Computed values

| Crystal | Space group | System | measured | Functional | Remark | Result |
|---|---|---|---|---|---|---|
| Rb2GeF2Cl4 | C2/m, No. 12 | - | - | PET-MAD-S 1.6 (machine-learned potential) | without LO-TO splitting | highest zone-center phonon 586 cm⁻¹ |
| LaAlSe2 | Pmn2_1, No. 31 | - | - | HISS | - | calculated band gap 1.83 eV |
| Zn4As2IBr | I-4, No. 82 | -0.8% equibiaxial strain in (100) | - | MACE-MPA-0 (machine-learned potential) | - | energy relative to the unstrained cell 0.418 meV/atom; mean in-plane stress, positive in tension -0.309 GPa |
| Sc4SSe5 | C2/m, No. 12 | - | - | vdW-DF | - | density of states within about 0.2 eV of the Fermi level 0.122 states/eV per atom |
| ZnS | P3m1, No. 156 | - | ZnS (F-43m): highest zone-centre phonon 276.9 cm⁻¹ (inelastic neutron scattering at room temperature) | GGA-PBEsol | without LO-TO splitting | highest zone-center phonon 339 cm⁻¹ |
| D019 Fe3Sn | P63/mmc | - | - | PBEsol+SOC | - | calculated band gap 0.00 eV |
| BaBi2O4 | C2/m, No. 12 | -1.2% equibiaxial strain in (100) | - | HSE06+D3(BJ) | without LO-TO splitting | highest zone-center phonon 681 cm⁻¹ |
| Li2MgHgAs2 | P-4m2, No. 115 | - | - | SOGGA | - | bulk modulus 52 GPa |
| MgZn3O4 | P-4m2, No. 115 | +3% equibiaxial strain in (001) | - | r²SCAN | - | mean lattice thermal conductivity at 300 K 30.35 W/(m K); lattice thermal conductivity across the c axis at 300 K 33.19 W/(m K); lattice thermal conductivity along the c axis at 300 K 24.67 W/(m K); mean lattice thermal conductivity at 300 K with a single isotope of each element 32.48 W/(m K) |
| InCl2Br | C2/m, No. 12 | [010]–[001] shear strain: +4.5% | - | LDA | - | lowest optical phonon at the zone centre (negative if imaginary) 53.20 cm⁻¹ |
| AgCu2SbTe4 | I-42m | - | - | SevenNet-l3i5 (machine-learned potential) | - | bulk modulus 43 GPa |
| CrSe2 | Pa-3 | on the lattice of CrS2 | - | PBEsol+DMFT | - | largest lasting moment of a d shell in the paramagnet 2.519 μB; largest instantaneous moment of a d shell 2.925 μB |
| Cu6AuAl | P-6m2, No. 187 | - | - | r²SCAN+D4 | - | volume 12.5 Å³ per atom |
| MgCrO2 | P4/mmm, No. 123 | - | - | LDA+SOC | not the ground state | density of states within about 0.2 eV of the Fermi level 0.319 states/eV per atom; largest spin moment on one atom 3.302 μB; largest orbital moment on one atom, in size 0.032 μB |
| Ag3C3N3TeS2 | Cm, No. 8 | - | - | LAK | - | hole mass (harmonic mean over directions) 0.695 m_e |
| Ta6GaSi | Pm-3, No. 200 | - | - | SG4 | - | formation energy -0.22 eV per atom |